Calculated properties

Calculations on cadmium-site indium (site 2 of 2) in Cd₂O₈SSe in #6 (substitution level 1/4) with DFT-PBE yield a calculated largest gap near EF of 1.869 eV and a calculated HOMO-LUMO energy gap ΔEHL of 0.000 eV.
Calculations on the (100) surface of Sc2Ni2Sn in P4/mbm (7.1 Å film) with DFT-PBE yield a mean nearest-neighbour distance of 2.581 Å, a geometric slab thickness excluding atomic radii of 5.600 Å and a minimum atomic pair distance r_min of 2.488 Å.
Calculations on Al₄N₅Y in #12 with revTPSS (remark: doubtful: it includes the strain energy of another functional's geometry) yield an enthalpy of formation of -1.3 eV/atom.
With DFT-PBE, we obtain for the (110) surface of BN in F-43m (7.7 Å film) an ionization energy of 6.6 eV.
Calculations on Ba₂Hf₂O₉SrTi in #65 with PBEsol+U (remark: doubtful) yield a hole effective mass (harmonic mean over directions) of 1.354 m_0.
With DFT-PBE, we obtain for the (110) facet of CoNiPdPt in #99 (film thickness 7.5 Å) (remark: doubtful: it includes the strain energy of another functional's geometry) a surface formation energy of 2.1 J/m^2.
With RPBE, we obtain for Al₂FeIr in #225 a maximum local spin moment of 0.077 μB.
With DFT-PBE, we obtain for a neutral vacancy on the selenium sublattice in ordered CdS₀.₅Se₀.₅ in #166 (simulation box of 28 atoms) a mean radial displacement of the defect's first coordination shell (positive outward) of 0.175 Å and a greatest distance moved by any host atom of 0.178 Å.
Calculations on a neutral vacancy on the tin sublattice in ordered SnSe₀.₅Te₀.₅ in #166 (28-atom simulation cell, with respect to the elemental phases) with DFT-PBEsol yield a defect formation energy of 1.0 eV.
With MS2, we obtain for the (010) facet of Al₂As₂GaP in #8 (film thickness 4.0 Å) (remark: doubtful: it includes the strain energy of another functional's geometry) a surface formation energy of 0.7 J/m^2.
Calculations on the (112̄0) facet of ordered W₀.₂₅Mo₀.₇₅N in #187 (film thickness 7.1 Å) with DFT-PBEsol yield a mean density of states in a window of roughly ±0.2 eV centred on EF of 0.586 states/eV per atom.
Calculations on a neutral vacancy on the indium sublattice in ordered InP₀.₇₅Sb₀.₂₅ in #215 (32-atom simulation cell, with respect to the elemental phases) with DFT-PBEsol yield a defect formation energy of 2.5 eV.
Calculations on the (110) surface of CsCl-type CsI in Pm-3m (9.9 Å film) with HSE06@PBE yield a calculated bandgap of 4.2 eV. When bulk CsI (CsCl type, Pm-3m) is measured, the band gap is 6.1 eV.
Calculations on zinc-blende CSn with GW (G0W0 from PBE) yield a calculated bandgap of 1.1 eV.
Calculations on a neutral vacancy on the titanium sublattice (site 2 of 2) in ordered Zr₀.₂₅Ti₀.₇₅O₂ in #65 (24-atom simulation cell, with respect to the elemental phases) with SevenNet-l3i5 (machine-learned potential) yield a defect formation energy of 14.4 eV.
Calculations on the (111) facet of Co in #225 (film thickness 6.0 Å) with DFT-PBEsol yield a net spin moment of 1.7 Bohr magnetons per atom.
Calculations on nickel-site zinc (site 5 of 8) in ordered Ni₂Ge₀.₂₅Si₀.₇₅ in #6 (substitution level 1/16) with rev-vdW-DF2 yield a mean density of states in a window of roughly ±0.4 eV centred on EF of 0.422 states/eV per atom.
With r2SCAN+D3(BJ), we obtain for HfSe₂Te₂W in #187 a mean density of states in a window of roughly ±0.4 eV centred on EF of 0.357 states/eV per atom.
With DFT-PBEsol, we obtain for a neutral vacancy on the lanthanum sublattice in Ir₄LaSc in #216 (simulation box of 24 atoms) a mean radial displacement of the defect's first coordination shell (positive outward) of -0.164 Å and a greatest distance moved by any host atom of 0.661 Å.
Calculations on the (100) surface of AuSn2Sb2 in Aea2 (13.1 Å film) with DFT-PBE yield a work function Φ of 4.1 eV.
With DFT-PBE, we obtain for the (001) facet of AlO₄P in #4 (film thickness 9.0 Å) a calculated direct band gap of 3.815 eV.
Calculations on a freestanding sheet of Cl₄MnZn with DFT-HSE06 yield an ionization energy of 7.9 eV.
With DFT-PBEsol, we obtain for nitrogen-site selenium in NNaO₂ in #44 (substitution level 1/8) (remark: doubtful) a maximum local spin moment of 0.324 μB.
With PET-MAD-S 1.6+D3(BJ) (machine-learned potential), we obtain for BeHg₂Te₅Zn₂ in #160 (remark: without LO-TO splitting) a highest-frequency Γ mode without LO–TO splitting of 468 cm-1.
Calculations on tin-site antimony (next to 3 Ge and 1 Si) in ordered Sn₀.₂₅Ge₀.₆₂₅Si₀.₁₂₅ in #156 (substitution level 1/8) with DFT-PBEsol yield a substitution energy of 0.4 eV.
Calculations on the (110) facet of IrNbTa₂ in #225 (film thickness 9.0 Å) with optB86b-vdW yield a calculated bandgap of 0.0 eV.
With DFT (LDA), we obtain for Hf₃Pb₄S₁₂Zr in #6 a crystal density of 6.914 g/cm3, a mean nearest-neighbour distance of 2.541 Å, a cell length a of 8.790 Å, a b of 3.695 Å, a unit-cell parameter c of 13.61 Å and an angle β between the conventional lattice vectors a and c of 90.07 deg.
With PBE+D3(BJ), we obtain for a freestanding sheet of S₄SnTa in #10 (N = 3 layers) a mean nearest-neighbour distance of 2.487 Å, a separation of the outermost nuclei along the surface normal of 14.23 Å and an average interlayer spacing of 5.660 Å.
With DFT-PBE, we obtain for Nb₂O₈VW in #10 (remark: doubtful: it includes the strain energy of another functional's geometry) an enthalpy of formation of -2.3 eV/atom.
Calculations on a neutral Cd vacancy in PbCdTe2 in R-3m (28-atom cell) with DFT-PBE yield a mean radial displacement of the defect's first coordination shell (positive outward) of 0.091 Å and a greatest distance moved by any host atom of 0.112 Å.
Calculations on a freestanding sheet of SeTeTi with DFT (LDA) yield a calculated bandgap of 0.0 eV.
With HSE06@PBE, we obtain for a neutral vacancy on the sulfur sublattice in CdSSeZn in #160 (simulation box of 28 atoms) a calculated largest gap near EF of 2.659 eV and a calculated HOMO-LUMO energy gap ΔEHL of 2.659 eV. When Cd0.5Zn0.5S0.5Se0.5 (wurtzite, P63mc) is measured, the band gap is 2.45 eV (film, 300 K, optical transmission).